Calculated properties

TiIn (P4/mmm) by r2SCAN+rVV10 → bulk modulus B_0 96 GPa
HfCoPb (F-43m), no spin by DFT (r2SCAN) → calculated density 12.58 g/cc, cohesion energy 4.68 eV/atom, DOS at E_F 1.566 per eV per atom
byströmite (magnesium antimonate), gap: G0W0, wavelength: 589, thickness: 500 by G0W0 from r2SCAN → one-shot GW gap E_g to which the spectrum is adjusted 3.87 eV [measured: optical gap = 4.3 eV (powder, optical)]
RhCd2 (P4/mmm) by r2SCAN+rVV10, for its lowest face → surface energy 1.32 J/m2, WF 4.31 eV
Na5Hg2 (Ibam) by DFT (r2SCAN) → calculated density 4.26 g/cc, signed distance to the hull of all other phases (positive above) 7 meV per atom, cohesion energy 1.07 eV/atom, DOS at E_F 0.36 per eV per atom
HoFe3Ge2 (P63/mmc) by DFT (r2SCAN) → calculated density 8.41 g/cc, signed distance to the hull of all other phases (positive above) 20 meV per atom, DOS at E_F 0.58 per eV per atom
Cd3BeTe4 (P-43m) by DFT (r2SCAN) → magnetic moment 0.00 μB per atom
Y2Cu2Zn (Immm), (011) surface by DFT (r2SCAN) (remark: on (011), with the saddle 0.77 eV below the gas) → DFT-r2SCAN reaction barrier for H2O dissociation starting from the free molecule and clean surface 0.00 eV
BaZnO2 (barium zincate) (P3121) by a search for hops corrected in HSE06 (with a learned potential, which alone relaxed some or all structures) → HSE06 migration barrier of interstitial Cu along the lowest-energy path 0.44 eV
Rb2CuTaS4 (Fddd) by derived from HSE06, and from the study of self-trapping (r2SCAN+rVV10, with the carrier's self-interaction removed), with any spin-orbit correction → theoretical bandgap with any SOC correction, minus the depth of the hole polaron level 2.93 eV
TaSb3O7 (C2221) by hybrid DFT (HSE06) → theoretical min. direct gap 2.14 eV, theoretical SOC-corrected band gap 1.99 eV, calculated density 6.61 g/cc, signed distance to the hull of all other phases (positive above) 165 meV per atom
pirquitasite (silver zinc tin sulfide) (I-4) by DFT (r2SCAN) → calculated density 4.77 g/cc, signed distance to the hull of all other phases (positive above) -12 meV per atom, cohesion energy 3.27 eV/atom [measured: density = 4.822 g/cm³ (pirquitasite, calculated from X-ray cell, X-ray diffraction)]